triclinic C22H18O8 (P-1, #2) by r2SCAN+rVV10 -> formation enthalpy -0.35 eV/atom
K2AgInF6 (R-3) by r2SCAN meta-GGA -> K 3p electron count per atom (filled states) 6.0, centre of gravity of the occupied K 3p states with respect to the top of the valence band -12.09 eV, Ag 4d electron count per atom (filled states) 9.9, centre of gravity of the occupied Ag 4d states with respect to the top of the valence band -0.77 eV, In 5s electron count per atom (filled states) 0.4, centre of gravity of the occupied In 5s states with respect to the top of the valence band -6.36 eV
Y8MgNi2Al (Imm2) by r2SCAN meta-GGA -> Y 4d electron count per atom (filled states) 2.1, DOS-weighted average of E − EF over occupied Y 4d states -1.33 eV, Ni 3d electron count per atom (filled states) 8.9, DOS-weighted average of E − EF over occupied Ni 3d states -2.07 eV, Al 3p electron count per atom (filled states) 2.7, DOS-weighted average of E − EF over occupied Al 3p states -1.87 eV
tetragonal RhCoFe2 (P4/mmm, #123) by r2SCAN meta-GGA -> abs. cross section per particle volume (small sphere in water, 400–700 nm) 10 μm²/μm³, abs. cross section per particle volume (small sphere in water, 700–1350 nm) 5.6 μm²/μm³
orthorhombic Ag2FeSc6 (Amm2, #38) by r2SCAN meta-GGA (remark: elastically unstable) -> C44 -1.7 GPa, C55 30.7 GPa, C66 30.3 GPa
LiMgScF6 (P42nm) by r2SCAN + SOC -> SOC-corrected r2SCAN band gap 7.32 eV
orthorhombic ScMnKS3 (Cmcm, #63) by r2SCAN meta-GGA -> magnitude of the Mn quadrupole coupling constant 25.5 MHz, highest NQR transition frequency for Mn 7.62 MHz, principal component of the electric field gradient at the scandium site 2.28 ×10²¹ V/m², quadrupole asymmetry parameter for scandium 0.42, magnitude of the Sc quadrupole coupling constant 12.1 MHz, highest NQR transition frequency for Sc 2.55 MHz
orthorhombic SnGaAg2Te4 (Fmm2, #42) by r2SCAN+rVV10 -> spectral width of the hyperbolic regime 0.57 eV, interband ε2 averaged over 800–2500 nm 4.1
monoclinic C22H42Cl4N4Pd (C2/m, #12) by r2SCAN+rVV10 -> N 2p electron count per atom (filled states) 2.9, centre of gravity of the occupied N 2p states with respect to the top of the valence band -6.39 eV, H 1s electron count per atom (filled states) 0.6, centre of gravity of the occupied H 1s states with respect to the top of the valence band -5.35 eV, Pd 4d electron count per atom (filled states) 8.8, centre of gravity of the occupied Pd 4d states with respect to the top of the valence band -1.32 eV
cubic magnesium monosulfide (F-43m, #216) by r2SCAN meta-GGA -> ΔE(VB1–VB2) 0.00 eV
MnTeSe4 (C2/m) by r2SCAN+rVV10 -> C44 31.1 GPa, C55 10.5 GPa, C66 6.7 GPa, C15 -0.3 GPa, C25 -1.1 GPa, C35 -10.0 GPa
Sc4N2S3 (C2/m) by r2SCAN meta-GGA -> ∂Eg/∂p -33.3 meV/GPa, calculated ∂Eg/∂(ln V) 3.28 eV, calculated change in the smallest direct energy gap per unit volumetric strain 3.52 eV, B 98.7 GPa
Ni5V(PO4)6 (R3) by HSE06 hybrid DFT -> calculated minimum vertical gap between the valence and conduction bands 0.85 eV
Hf2Fe7 (C2/m) by r2SCAN meta-GGA -> site-projected magnetic moment of Hf -0.46 μ_B
tetragonal Sn3PdCa (I4mm, #107) by r2SCAN meta-GGA -> magnitude of the Pd quadrupole coupling constant 51.5 MHz, highest NQR transition frequency for Pd 15.5 MHz
monoclinic dilithium carbonate by r2SCAN meta-GGA -> bulk modulus B0 60 GPa; vs observed: bulk modulus = 31.5 GPa (powder, high-pressure neutron diffraction)
orthorhombic Cr3KF9 (Amm2, #38) by r2SCAN+U -> Cr 3d contribution to N(EF) in states per eV per Cr atom 0.36, F 2p contribution to N(EF) in states per eV per F atom 0.016
triclinic Rb4GeTcS6 (P1, #1) by HSE06 hybrid DFT -> maximum absolute local magnetic moment on Tc (atomic-sphere integration) 0.58 μ_B
rhombohedral Zn7Nb6 (R-3m, #166) by r2SCAN meta-GGA -> mean Bader charge on niobium atoms 0.52 e, mean Bader charge on zinc atoms -0.44 e
Rh5Pt (P4/mmm) by r2SCAN meta-GGA -> reflection dip wavelength λ_dip 400 nm, dip reflectance 74 %
orthorhombic NiCo3 (Cmmm, #65) by r2SCAN meta-GGA -> density of electronic states at εF 0.84 per eV per atom
tetragonal AlIn3Pd12 (P4/mmm, #123) by r2SCAN meta-GGA -> formation enthalpy -0.50 eV/atom
triclinic C18H15NO3 (P-1, #2) by r2SCAN+rVV10 -> energy above the convex hull 179 meV per atom, crystal binding energy relative to isolated atoms 5.23 eV/atom, ρ 1.48 g cm⁻³
NiAs-type titanium monoarsenide by r2SCAN meta-GGA -> Ti 3d contribution to N(EF) in states per eV per Ti atom 1.47, As 4s contribution to N(EF) in states per eV per As atom 0.003, As 4p contribution to N(EF) in states per eV per As atom 0.049
orthorhombic Ba3Li4Sb4 (Immm, #71) by r2SCAN+rVV10 -> ε″ (interband, 3 eV) 14, ε″ (interband, 5 eV) 7.9
trigonal Ta7Ba8O24 (P3m1, #156) by r2SCAN meta-GGA -> bulk modulus B0 130 GPa
ZnVO3 (P-1) by r2SCAN+U -> C45 11.4 GPa, C46 -7.4 GPa, C56 -8.4 GPa
triclinic C6H3O2NCl2 (P-1, #2) by r2SCAN+rVV10 -> energy above the convex hull 467 meV per atom, crystal binding energy relative to isolated atoms 4.83 eV/atom, ρ 1.84 g cm⁻³
K3Ni2PaO6 (C2/m) by r2SCAN+U -> saturation magnetization 0.28 T
monoclinic GdRb3Br2Cl4 (C2, #5) by r2SCAN+rVV10 -> principal component of the electric field gradient at the gadolinium site -4.36 ×10²¹ V/m², quadrupole asymmetry parameter for gadolinium 0.13, magnitude of the Gd quadrupole coupling constant 134 MHz, highest NQR transition frequency for Gd 67.1 MHz, principal component of the electric field gradient at the bromine site 6.19 ×10²¹ V/m², quadrupole asymmetry parameter for bromine 0.42
orthorhombic GaNd3O6 (Cmc2_1, #36) by r2SCAN meta-GGA (remark: 4f levels left out) -> ∂Eg/∂p 23.8 meV/GPa, calculated ∂Eg/∂(ln V) -3.24 eV, calculated change in the smallest direct energy gap per unit volumetric strain -3.79 eV, B 136 GPa
rhombohedral NpLi2NaI6 (R3, #146) by HSE06 hybrid DFT -> calculated minimum vertical gap between the valence and conduction bands 3.54 eV